We ran PBE on K2 Se3 V1 (space group Cmc2<sub>1</sub>) and found that its computed band gap is 0.51 eV. When Li1 Mn2 O6 Sb1 (space group R3) (double counting: following, kelvin: 600) is calculated with PBEsol+DMFT at 600 K, paramagnetic, the paramagnet's gap by DMFT is 3.0 eV, the paramagnet's largest lasting local moment along one axis by DMFT is 4.8 μB and the largest instantaneous local moment along one axis by DMFT is 4.82 μB. As measured, RbClO4 (Pnma) has a density of 3.01 g/cm³. When rubidium perchlorate (space group Cmcm) is calculated with rev-vdW-DF2, the density is 2.89 g/cm³. When RbAu (Pm-3m) is measured, the volume is 34.41 Å³/atom (293 K, diffraction). When rubidium auride (space group Fm-3m) is calculated with r2SCAN+rVV10, the volume is 40.1 Å³/atom. We ran r²SCAN on dibarium ferrite (space group P2<sub>1</sub>) and found that its volume is 16.1 Å³/atom. When Cu2 O5 Rb1 Ta1 (space group P4/mmm) (element: Cu) is calculated with r2SCAN+U+V, the mean U by linear response in r2SCAN is 7.31 eV and the mean V to the ligands by linear response in r2SCAN is 1.13 eV. We ran r2SCAN+U on Ca4 Fe1 O5 (space group R-3m) (remark: the magnetic order is undecided) and found that its largest atomic moment is 3.56 μB, its magnetisation is 0.36 T and its lead of parallel spins over the best other order is 0.0 meV per magnetic atom. We ran r2SCAN+rVV10 on La4BiO4Cl (space group Cmmm) and found that its volume is 21.9 Å³/atom. When H5 La1 Pt1 (space group Amm2) is calculated with r²SCAN, the net magnetic moment is 0.00 μB/atom. When Zn2P2S6 (C2/m) is measured, the band gap is 3.4 eV. We ran HSE06 on zinc hexathiohypodiphosphate (space group C2/m) and found that its computed band gap is 3.18 eV. Experimentally, ScSb (Fm-3m) has a volume of 24.87 Å³/atom (diffraction). When rock-salt scandium monoantimonide (space group Fm-3m) is calculated with r2SCAN+rVV10, the volume is 25.2 Å³/atom. When KNa2AuO2 (space group Pnnm) is calculated with r2SCAN+rVV10, the computed band gap is 2.60 eV. When Ga1 Ni1 O5 P1 (space group C2/c) is calculated with r²SCAN, the volume is 10.6 Å³/atom. We ran r²SCAN on B2 K1 O6 V1 (space group Cm) and found that its volume is 12.9 Å³/atom. When barium perchlorate (space group C2/m) is calculated with HSE06, the computed least direct gap is 7.48 eV. We ran PBE force theorem, mean field on Ag1 As3 Li4 Mn2 (space group Imm2) (transition: Curie) and found that its mean-field Curie temperature by the force theorem is 1024 K. We ran r²SCAN on Au1 Cu1 Pd1 (space group I4mm) and found that its formation energy is -0.12 eV/atom. When Br6 Fe1 Zr1 (space group C2/c) is calculated with r2SCAN+U, the formation energy is -1.32 eV/atom. When Mn3 O4 Sr1 (space group I-42m) is calculated with r2SCAN+U, the density is 4.74 g/cm³ and the energy above competing phases is 67 meV/atom. Experimentally, Ag1 Ga1 Se4 Sn1 (tetragonal) has a density of 5.419 g/cm³ (calculated from X-ray cell). When Ag1 Ga1 Se4 Sn1 (space group I-4) is calculated with r2SCAN+rVV10, the density is 5.48 g/cm³ and the cohesive energy is 3.40 eV/atom. We ran a test of r2SCAN+rVV10's magnetic order (no splitting calculated) on Ba1 Mn2 O1 S2 (space group P4/mmm) and found that its mean altermagnetic splitting in HSE06 is 0.000 eV. We ran r2SCAN+rVV10 on potassium fluoroboratoberyllate (space group R-3c) and found that its shear modulus is 42 GPa and its Young's modulus is 101 GPa. When Co1 Ge1 Mg1 (space group P4/nmm) is calculated with r2SCAN+rVV10, the density is 5.74 g/cm³, the energy above competing phases is 2 meV/atom, the cohesive energy is 3.84 eV/atom and the states at Fermi level is 0.42 per eV per atom. Experiment gives KCrO2 (R-3m) a volume of 11.97 Å³/atom (diffraction). When potassium chromite (space group Cmcm) is calculated with r2SCAN+rVV10, the volume is 16.1 Å³/atom. When Bi2Se3 (R-3m) is measured, the density is 7.66 g/cm³ and the cohesive energy is 2.62 eV per atom (heats of formation). When orthorhombic dibismuth triselenide is calculated with PBE, the density is 7.12 g/cm³, the energy above competing phases is 25 meV/atom and the cohesive energy is 2.95 eV/atom. We ran r2SCAN+rVV10 on Ge1 K1 Ni2 P1 (space group Pnma) and found that its net magnetic moment is 0.00 μB/atom. When S1 Sb1 U1 (space group P4/nmm) is calculated with r2SCAN+rVV10 (remark: the magnetic order is undecided), the largest atomic moment is 2.51 μB, the magnetisation is 0.45 T, the size of the spin polarisation at Fermi level is 74 % and the lead of parallel spins over the best other order is 0.0 meV per magnetic atom. When NaYS2 (space group R-3m) (compare: mixture) is calculated with RPBE against the same mixture, the energy in RPBE above the mixture of its competing phases is -172 meV per atom. When FeSiO3 (space group C2/c) is calculated with r2SCAN+U, the computed least direct gap is 2.73 eV. When ilmenite-type sodium metabismuthate is calculated with an optimally tuned hybrid (PBE-based), the tuned share of exact exchange at short range is 19.5 % and the spread of the Wannier function that it's tuned on is 0.93 Å². When Fe6 Mn2 S11 (space group C2) is calculated with r²SCAN, the largest atomic moment is 4.02 μB and the magnetisation is 0.00 T. We ran HSE06 on KCrSn2O6 (space group P2/m) and found that its band gap by HSE06 is 3.04 eV.